LiAg3Ir2O6 (C2/m): theory against experiment

Volume. Calculations give 12.66 Å³/atom with r²SCAN, 13.1 Å³/atom with MACE-MPA-0 (machine-learned potential) and 13.05 Å³/atom with GGA-PBE. In the lab it is 12.60 Å³/atom (298 K, diffraction).

Highest zone-center phonon (calculated without LO-TO splitting). Calculations give 618 cm⁻¹ with r²SCAN. In the lab it is 701.3 cm⁻¹ (powder, Raman).